DFT results

DFT (r2SCAN) run on orthorhombic CoCu2S3 in No. 59, uniaxial strain ε = +1% along [001] finished: D(E) averaged from about 0.4 eV below to about 0.4 eV above EF = 0.590 states/eV per atom
SCAN run on monoclinic Fe4ZrSrGe4 in No. 12, ferromagnetic configuration finished: D(E) averaged from about 0.2 eV below to about 0.2 eV above EF = 0.501 states/eV per atom, near-EF spin polarization = -13.73 %, largest atomic spin magnetic moment = 2.472 Bohr magnetons
DFT-PBEsol run on orthorhombic In3B2SbAs4 in No. 44 finished: D(E) averaged from about 0.2 eV below to about 0.2 eV above EF = 0.129 states/eV per atom
DFT (r2SCAN) run on Hf5Bi4 in I4/m, -1.6% biaxial strain in the (001) plane finished: D(E) averaged from about 0.2 eV below to about 0.2 eV above EF = 1.083 states/eV per atom, strain-induced change in total energy = 3.228 meV/atom, average in-plane stress (σxx + σyy)/2 (tensile > 0) = -0.294 GPa
PET-OMat-S (machine-learned potential) run on orthorhombic Mg6Ba2Si2Ge in No. 44 finished: speed of sound (shear waves, polycrystal) = 3.070 km s⁻¹, elastic Debye temperature θD = 339.5 K
DFT (r2SCAN) run on tetragonal FeMn3Ti4 in No. 139, uniaxial strain ε = +1.6% along [001] finished: ⟨ε⊥⟩ = -0.379 %
hybrid DFT (HSE06) run on LuN2 in Fm-3m finished: D(E) averaged from about 0.2 eV below to about 0.2 eV above EF = 0.880 states/eV per atom, average vF = 4.924 10⁵ m/s
r2SCAN+D3(BJ) run on tetradymite-type Sb2SeTe2 in R-3m finished: lattice constant a = 4.196 Å, lattice parameter c = 30.31 Å, D_calc = 6.227 g/cm^3, mean nearest-neighbour (NN) spacing = 2.984 Å, minimum first-shell distance around Te = 2.978 Å, longest Te–X distance (X = first-shell neighbor) = 2.978 Å; vs observed: a = 4.178, c = 29.896 Å (rhombohedral tetradymite, 300 K, hexagonal setting, powder XRD)
rVV10 run on C10H8As3O6V in C2 finished: cell volume per atom = 13 Å^3/atom
DFT-PBEsol run on rutile VO2, [110], [001] shear strain component = +3.6% finished: D(E) averaged from about 0.2 eV below to about 0.2 eV above EF = 0.508 states/eV per atom, near-EF spin polarization = 82.75 %, largest atomic spin magnetic moment = 1.020 Bohr magnetons, strain-induced change in total energy = 5.253 meV/atom, shear stress σs = 4.814 GPa
AM05 run on cubic GaYCl6 in No. 225 finished: E_form = -1.5 eV/atom
DFT-PBEsol run on hexagonal AuMo4GeC2 in No. 187 finished: elastic stiffness c33 = 342.2 GPa, elastic stiffness c44 = 77.82 GPa, VRH Poisson's ratio = 0.342, longitudinal wave speed cL in a polycrystal = 5.727 km s⁻¹, speed of sound (shear waves, polycrystal) = 2.809 km s⁻¹, elastic Debye temperature θD = 395.9 K
HISS run on monoclinic C7H4Cl2O in No. 4 finished: calculated band-gap energy = 4.2 eV
PET-OMat-S (machine-learned potential) run on rhombohedral Al5In2As4P3 in No. 160 finished: min. optical phonon freq. at Γ (imag. as negative) = 35.04 cm-1
DFT (r2SCAN) run on orthorhombic Pt2Ni3Fe4 in No. 44 finished: E_form = -0.2 eV/atom
DFT (r2SCAN) run on rhombohedral TiKTe2 in No. 160, using the KZrTe2 cell parameters finished: mean nearest-neighbour (NN) spacing = 3.047 Å, average nearest-neighbor distance at the 6-coordinate Ti site = 2.881 Å